ordered Al0.25Ga0.75P (space group P-43m) | GGA-PBE | D_calc: 3.584 g/cm3 | mean nearest-neighbour (NN) spacing: 2.381 Å | lattice constant a: 5.505 Å | ⟨d_NN⟩ (P site, 4-fold coordination): 2.384 Å
Zr2AgCu3 (space group P3m1) | r²SCAN | D_calc: 8.034 g/cm3 | mean nearest-neighbour (NN) spacing: 2.700 Å | lattice constant a: 2.934 Å | c-axis length: 13.33 Å | ⟨d_NN⟩ (Zr site, 12-fold coordination): 2.917 Å
CrSeO6 (space group P4mm) | GGA-PBEsol | D_calc: 3.459 g/cm3 | mean nearest-neighbour (NN) spacing: 1.680 Å | lattice constant a: 4.861 Å | c-axis length: 4.611 Å | ⟨d_NN⟩ (Se site, 5-fold coordination): 1.740 Å
InC (space group P63mc) | r²SCAN | D_calc: 6.221 g/cm3 | mean nearest-neighbour (NN) spacing: 2.201 Å | lattice constant a: 3.581 Å | c-axis length: 6.097 Å | ⟨d_NN⟩ (C site, 4-fold coordination): 2.226 Å
LaVMo2 (space group P2/m) | GGA-PBEsol | D_calc: 8.319 g/cm3 | mean nearest-neighbour (NN) spacing: 2.598 Å | lattice constant a: 2.990 Å | b-axis length: 3.832 Å | c-axis length: 6.736 Å | angle β between the conventional lattice vectors a and c: 99.17 °
AgLiSb2F12 (space group R-3m) | GGA-PBEsol | D_calc: 3.518 g/cm3 | mean nearest-neighbour (NN) spacing: 1.947 Å | lattice constant a: 5.686 Å | c-axis length: 29.65 Å | ⟨d_NN⟩ (Ag site, 6-fold coordination): 2.362 Å
In2SeS (space group P-3m1) | PBE+D3(BJ) (remark: doubtful) | D_calc: 5.071 g/cm3 | c-axis length: 16.45 Å
InGaAlAs3 (space group P3m1) | GGA-PBEsol | D_calc: 4.921 g/cm3 | mean nearest-neighbour (NN) spacing: 2.478 Å | lattice constant a: 4.110 Å | c-axis length: 10.06 Å | ⟨d_NN⟩ (As site, 4-fold coordination): 2.518 Å
ordered Ba0.5Ca0.5ZrO3 (space group P4/mmm) | GGA-PBE | D_calc: 5.159 g/cm3 | mean nearest-neighbour (NN) spacing: 2.250 Å | lattice constant a: 4.187 Å | c-axis length: 8.370 Å | ⟨d_NN⟩ (Zr site, 6-fold coordination): 2.093 Å
CsCl-type RhIn (space group Pm-3m) | r²SCAN | D_calc: 10.94 g/cm3 | mean nearest-neighbour (NN) spacing: 2.779 Å | lattice constant a: 3.209 Å | ⟨d_NN⟩ (In site, 8-fold coordination): 2.779 Å [observed: a = 3.2 Å (CsCl type (B2))]
calcite-type gallium borate | GGA-PBE | D_calc: 4.790 g/cm3 | mean nearest-neighbour (NN) spacing: 1.513 Å | lattice constant a: 4.626 Å | c-axis length: 14.43 Å | ⟨d_NN⟩ (Ga site, 6-fold coordination): 2.022 Å [observed: a = 4.571, c = 14.192 Å (single crystal, 293 K, single-crystal X-ray diffraction)]
cubic aluminum arsenide, -1.5% biaxial strain in the (001) plane | GGA-PBE | D_calc: 3.653 g/cm3 | mean nearest-neighbour (NN) spacing: 2.469 Å | shortest center-to-vertex distance in the As coordination polyhedron: 2.469 Å | maximum distance from As to its first-shell neighbors: 2.469 Å | (001) out-of-plane strain: 1.396 % [observed: unstrained AlAs (zincblende, F-43m): density = 3.76 g/cm³]
LiCdPdSn (space group F-43m) | GGA-PBEsol | D_calc: 8.336 g/cm3 | mean nearest-neighbour (NN) spacing: 2.814 Å | lattice constant a: 6.499 Å | ⟨d_NN⟩ (Pd site, 8-fold coordination): 2.814 Å
SnGe2Se3 (space group Cm) | r²SCAN | D_calc: 5.506 g/cm3 | mean nearest-neighbour (NN) spacing: 2.655 Å | lattice constant a: 7.567 Å | b-axis length: 4.014 Å | c-axis length: 9.963 Å | angle β between the conventional lattice vectors a and c: 93.28 °
sodium bismuthate (space group C2/m) | r²SCAN | D_calc: 6.193 g/cm3 | mean nearest-neighbour (NN) spacing: 2.162 Å | lattice constant a: 5.442 Å | b-axis length: 10.05 Å | c-axis length: 5.640 Å | angle β between the conventional lattice vectors a and c: 103.4 ° [observed: NaBiO3 (R-3): density = 6.5 g/cm³ (given as relative density)]
vacancy-ordered double perovskite cesium tellurium chloride, -2% biaxial strain in the (001) plane | r²SCAN | D_calc: 3.485 g/cm3 | mean nearest-neighbour (NN) spacing: 2.802 Å | shortest center-to-vertex distance in the Cs coordination polyhedron: 3.666 Å | maximum distance from Cs to its first-shell neighbors: 3.734 Å | (001) out-of-plane strain: 1.734 % [observed: unstrained Cs2TeCl6 (K2PtCl6 type, Fm-3m): density = 3.5 g/cm³ (298 K, pycnometry in CCl4)]
Fe3GaN (space group Pm-3m) | GGA-PBEsol | D_calc: 8.357 g/cm3 | mean nearest-neighbour (NN) spacing: 1.994 Å | lattice constant a: 3.682 Å | ⟨d_NN⟩ (Fe site, 2-fold coordination): 1.841 Å [observed: a = 3.797 Å (powder, X-ray diffraction)]
IrPb (space group R-3m) | r²SCAN | D_calc: 16.75 g/cm3 | mean nearest-neighbour (NN) spacing: 2.825 Å | lattice constant a: 3.319 Å | c-axis length: 12.46 Å | minimum distance from Pb to any other atom: 2.825 Å
GaTaO4 (space group P3121) | DFT-LDA | D_calc: 5.148 g/cm3 | mean nearest-neighbour (NN) spacing: 1.816 Å | lattice constant a: 5.434 Å | c-axis length: 11.91 Å | ⟨d_NN⟩ (Ta site, 4-fold coordination): 1.843 Å
Ga2AlSb2As (space group P3m1) | GGA-PBEsol | D_calc: 5.032 g/cm3 | mean nearest-neighbour (NN) spacing: 2.551 Å | lattice constant a: 4.224 Å | c-axis length: 10.36 Å | ⟨d_NN⟩ (Sb site, 4-fold coordination): 2.621 Å
LaLiH2F2 (space group R3m) | PBE+D3(BJ) | D_calc: 4.290 g/cm3 | mean nearest-neighbour (NN) spacing: 2.057 Å | lattice constant a: 3.779 Å | c-axis length: 17.45 Å | ⟨d_NN⟩ (La site, 8-fold coordination): 2.365 Å
IrAsS (space group Pmn2_1) | DFT-LDA | D_calc: 10.03 g/cm3 | mean nearest-neighbour (NN) spacing: 2.348 Å | lattice constant a: 3.694 Å | b-axis length: 4.649 Å | c-axis length: 5.768 Å | ⟨d_NN⟩ (As site, 4-fold coordination): 2.395 Å [observed: IrAsS (pyrite type, Pa-3): density = 10.23 g/cm³ (298 K, X-ray density)]
MgGeO2 (space group P4mm) | rev-vdW-DF2 | D_calc: 3.445 g/cm3 | mean nearest-neighbour (NN) spacing: 2.001 Å | lattice constant a: 3.774 Å | c-axis length: 4.363 Å | ⟨d_NN⟩ (Ge site, 4-fold coordination): 2.099 Å
Ga6PAs2Sb3 (space group P3m1) | GGA-PBEsol | D_calc: 5.312 g/cm3 | mean nearest-neighbour (NN) spacing: 2.497 Å | lattice constant a: 4.143 Å | c-axis length: 20.29 Å | ⟨d_NN⟩ (Ga site, 4-fold coordination): 2.539 Å